hybrid DFT (HSE06) predicts that Zn5Zr4Hf (space group P4/mmm) has a calculated E_gap of 0.00 eV.
HISS gives substitutional vanadium on the titanium site (site 1 of 2) in TiSi3C4 (space group P3m1) (25% V) a calculated energy separation between the highest filled and lowest empty states of 0.000 eV, a M_tot per cell of 1 μB and a largest atomic spin magnetic moment of 0.763 μB.
DFT (PBEsol) gives a neutral nitrogen self-interstitial in GaY4N3 (space group P6_3/mmc) (48-atom cell, from the pure elements) a defect formation enthalpy ΔH_f of -0.29 eV.
hybrid DFT (HSE06) predicts that substitutional antimony on the selenium site (next to 3 Cd and 1 Zn) in ZnCd2SeTe2 (space group P3m1) (1 in 6) has a calculated max. energy gap near E_F of 1.236 eV and a calculated energy separation between the highest filled and lowest empty states of 0.000 eV.
DFT (r2SCAN) predicts that Rb2KRhCl6 (space group P-3m1) has a unit-cell parameter a of 7.090 Å and a c-axis lattice parameter of 7.578 Å.
DFT (r2SCAN) predicts that the (10-10) surface plane of Cu3Co2Zr3 (space group P-62m) (5.7 Å film) has a calculated E_gap of 0.00 eV.
As measured, Ga2NiY (Cmcm) has a volume of 17.18 Å³/atom (diffraction). DFT (r2SCAN) gives Ga2NiY (space group Cmcm) an average volume per atom of 17.1 Å^3/atom.
rVV10 gives AuI (space group C2/m) a CBM effective mass of 0.34 m_e.